First-principles data

MgHgS2 in R3m / GGA-PBEsol / average volume per atom 24 Å³/atom
LaHBr2 in P63/mmc / rVV10 / average volume per atom 26 Å³/atom
LaSc2Ga3 in P4/mmm / r2SCAN meta-GGA / average volume per atom 21 Å³/atom
LiMgLaPd2 in I-4m2, +0.8% strain applied along the [100] axis / OFR2 / average volume per atom 20 Å³/atom
Ag4Al in Immm, pressurized to 5 GPa / EAM (force field) / average volume per atom 16 Å³/atom
tetragonal YC2, -1% biaxial strain parallel to (001) / HISS / average volume per atom 14 Å³/atom; vs measured: unstrained YC2 (I4/mmm): volume = 13.95 Å³/atom (diffraction)
Hf2Pd3Ag in P4mm, +0.5% strain applied along the [001] axis / PET-OMat-S (machine-learned potential) / average volume per atom 18 Å³/atom
WPt2Cu in P4/mmm / EAM (force field) / average volume per atom 15 Å³/atom
Y3GaO6 in Cmc21, pressurized to 12 GPa / HSE06 hybrid DFT / average volume per atom 12 Å³/atom
Nb2Pt3 in Immm / HSE06 hybrid DFT / average volume per atom 16 Å³/atom
MnInAl in P42/mmc / r2SCAN meta-GGA (remark: not the ground state; doubtful) / average volume per atom 20 Å³/atom
SrCu2In2 in I4/mmm / r2SCAN meta-GGA / average volume per atom 22 Å³/atom
TiNi5 in Cmmm / HSE06 hybrid DFT / average volume per atom 11 Å³/atom
cubic TiAl3 / TPSS / average volume per atom 15 Å³/atom
MoTa3 in Immm, at 8 GPa / rVV10 / average volume per atom 17 Å³/atom
LaYO3 in C2/m / HSE06 hybrid DFT / average volume per atom 15 Å³/atom